Simulation summary

β-titanium was studied in GFN1-xTB (tight binding), where its volume per atom equals 18 Å³ per atom. When it is measured, the volume is 17.68 Å³/atom (298 K, diffraction). Within DFT-PBEsol, niobium carbide in P6̄m2 is found to have a density of states within about 0.2 eV of the Fermi energy of 0.801 states/eV per atom and a Fermi-surface average of v_F of 3.740 10⁵ m/s. Nb₂VN₃ in P3̄m1 (under 6 GPa pressure) was studied in DFT-PBE, where its density of states within about 0.2 eV of the Fermi energy equals 0.586 states/eV per atom. Within DFT-PBEsol, ScTiBiAlO₆ in R3 (+0.8% biaxial strain parallel to (0001)) is found to have a strain perpendicular to the (0001) plane of -0.754 %. Within optB88-vdW, Bi2RuFeO6 in P4/mmm is found to have a density of states within about 0.2 eV of the Fermi energy of 0.464 states/eV per atom, a spin polarisation in the vicinity of the Fermi level of -51.75 % and a largest local spin magnetic moment μ_spin of 3.310 μB. Within optB88-vdW, ScIn₂P₂As in P6̄m2 is found to have a density of states within about 0.2 eV of the Fermi energy of 0.130 states/eV per atom. ScIn₃O₆ in R3 (under uniaxial strain of +1% in the [112̄0] direction) was studied in MACE-MPA-0 (machine-learned potential), where its strain energy per atom equals 0.726 meV/atom and its longitudinal stress in uniaxial tension (+) or compression (−) equals 1.830 GPa. Within PBEsol+D3, Ca₂ZnO₂Cl₂ in I4/mmm (under 15 GPa pressure) is found to have a CBM effective mass of 0.61 mₑ. Within DFT-PBE, ordered Cu₂Sb₀.₇₅As₀.₂₅ in P4mm is found to have a density of states within about 0.4 eV of the Fermi energy of 0.301 states/eV per atom. Ta3Ni2Si in Fd-3m (at 7.5 GPa) was studied in MACE-MPA-0 (machine-learned potential), where its volume per atom equals 14 Å³ per atom. Within DFT (LDA), GeTaCSn in P3m1 (remark: doubtful: it includes the strain energy of another functional's geometry) is found to have a formation energy from the elements of 0.7 eV per atom. Y₃InN₄ in R3̄m was studied in DFT-r2SCAN, where its bulk modulus equals 172 GPa. Within rev-vdW-DF2, TiMoN₂ in P3̄m1 (in the ZrMoN₂ lattice) is found to have a Fermi-surface average of v_F of 3.208 10⁵ m/s. CaHf2Pb2 in P4/nmm was studied in DFT-PBEsol, where its density of states within about 0.2 eV of the Fermi energy equals 1.122 states/eV per atom. ordered Pt₂Ge₀.₂₅Si₀.₇₅ in P2/m was studied in rSCAN (remark: doubtful: it includes the strain energy of another functional's geometry), where its formation energy from the elements equals -0.7 eV per atom. Within MACE-MPA-0 (machine-learned potential), HfZrTi₂O₈ in P4̄m2 is found to have a formation energy from the elements of -3.4 eV per atom.